How well do first-principles methods describe green phase BaTm2CuO5?

Static dielectric constant: calculated: PBE+D3 20.1; r2SCAN+rVV10, with HSE06's ε∞ 15.9; PBEsol 20.3; revPBE+D3 20; LDA 20.6; PBE 21.8 | expt.: 12.8 (ceramic, microwave frequency)
Volume: calculated: PBE 13.53 Å³/atom; LDA 12.48 Å³/atom; r2SCAN+U 13.16 Å³/atom; r2SCAN0 12.96 Å³/atom; HSE06 13.15 Å³/atom; revPBE+D3 13.23 Å³/atom; PBE0 13.15 Å³/atom; HSEsol 12.75 Å³/atom; RPBE 14.01 Å³/atom; BLYP 14.1 Å³/atom; PBE+D3 13.2 Å³/atom; r²SCAN 13.14 Å³/atom; HSE06+D3 12.73 Å³/atom; PBEsol 12.91 Å³/atom | expt.: 13.39 Å³/atom (diffraction); 13.28 Å³/atom (diffraction)